[rVV10] ScGe2SbSe5 [No. 156]: orientationally averaged effective hole mass (harmonic average) = 0.785 m0
[DFT (PBE)] AlB2N3 [No. 36], 8 GPa: me* = 0.87 m0
[EAM (force field)] TiCo2Ni [P4/mmm], +1.6% biaxial strain in the (100) plane, other dimensions held: energy difference ΔE with respect to the unstrained lattice = 5.880 meV/atom, mean in-plane stress σ∥ (positive = tensile) = 4.496 GPa
[DFT (PBEsol)] intermetallic Li2PdAl [No. 216], at the lattice parameters of Li2AgAl: elastic Debye temperature θD = 340.9 K
[MACE-MPA-0 (machine-learned potential)] Ga2NP [No. 160]: volume = 16.2 Å³/atom
[PET-OMat-S (machine-learned potential)] tungsten carbide WC [No. 186]: volume = 12.8 Å³/atom; vs lab value: WC (P-6m2): volume = 10.32 Å³/atom (diffraction)
[HSE06@PBE] CdBe2N2 [P-3m1], on the lattice of MgBe2N2: calculated band gap Eg = 4.00 eV
[DFT (PBEsol)] CuAlNBr [No. 24], +1.6% biaxial (001) strain at constant perpendicular cell length: average nearest-neighbor distance ⟨dNN⟩ = 2.036 angstrom, shortest bond length from N to its first coordination sphere = 1.845 angstrom, maximum distance from N to its first-shell neighbors = 1.930 angstrom
[DFT (PBEsol)] vanadium molybdenum silicide VMoSi4 [No. 12]: electronic density of states near the Fermi level (within about 0.2 eV) = 0.353 states/eV per atom
[rSCAN] ZrSi3O8 [No. 42] (remark: doubtful: it includes the strain energy of another functional's geometry): ΔHf = -3.04 eV/atom
[DFT (LDA)] GaGe2InTe5 [P3m1]: electronic density of states near the Fermi level (within about 0.2 eV) = 0.337 states/eV per atom
[DFT (r2SCAN)] nickel silver bismuth antimonide Ni6Ag2BiSb [No. 25]: volume = 15.4 Å³/atom